{"compound": "MnNi₆As", "space_group": "Fm3̄m", "method": "r2SCAN+rVV10", "site magnetic moment (max.) [Bohr magnetons]": 3.54, "saturation magnetization [T]": 0.90, "Fermi-level spin polarization magnitude [%]": 25, "energy advantage of parallel spin alignment over the best alternative arrangement [meV per magnetic atom]": 33}
{"compound": "BaY2CoO5", "space_group": "P21/c", "method": "r2SCAN+U", "site magnetic moment (max.) [Bohr magnetons]": 2.50, "saturation magnetization [T]": 0.00, "energy advantage of parallel spin alignment over the best alternative arrangement [meV per magnetic atom]": -1}
{"compound": "FeO (iron(II) oxide)", "space_group": "C2/c", "method": "HSE06", "site magnetic moment (max.) [Bohr magnetons]": 3.39, "saturation magnetization [T]": 0.00, "energy advantage of parallel spin alignment over the best alternative arrangement [meV per magnetic atom]": -54, "experimental value": "FeO (Fm-3m): ordered moment = 4.03 μB (for Fe, for the composition Fe₀.₉₉O, at 8 K, by neutron diffraction, on a powder)"}
{"compound": "PbCu3Mg3Cd2V6O24", "space_group": "P1", "method": "r2SCAN+U", "remark": "the magnetic order is undecided", "site magnetic moment (max.) [Bohr magnetons]": 0.73, "saturation magnetization [T]": 0.02, "energy advantage of parallel spin alignment over the best alternative arrangement [meV per magnetic atom]": -12}
{"compound": "Mo₁₃O₃₃", "space_group": "C2", "method": "HSE06", "site magnetic moment (max.) [Bohr magnetons]": 0.47, "saturation magnetization [T]": 0.00}
{"compound": "PdIr2F9", "space_group": "P321", "method": "r2SCAN", "site magnetic moment (max.) [Bohr magnetons]": 1.33, "saturation magnetization [T]": 0.21, "energy advantage of parallel spin alignment over the best alternative arrangement [meV per magnetic atom]": 6}
{"compound": "PtCrSbO₆", "space_group": "P2₁", "method": "r2SCAN+U", "site magnetic moment (max.) [Bohr magnetons]": 2.45, "saturation magnetization [T]": 0.00, "energy advantage of parallel spin alignment over the best alternative arrangement [meV per magnetic atom]": -6}
{"compound": "Co3(BO3)2", "space_group": "Pnnm", "method": "HSE06", "remark": "the magnetic order is undecided", "site magnetic moment (max.) [Bohr magnetons]": 2.63, "saturation magnetization [T]": 0.33, "energy advantage of parallel spin alignment over the best alternative arrangement [meV per magnetic atom]": -7}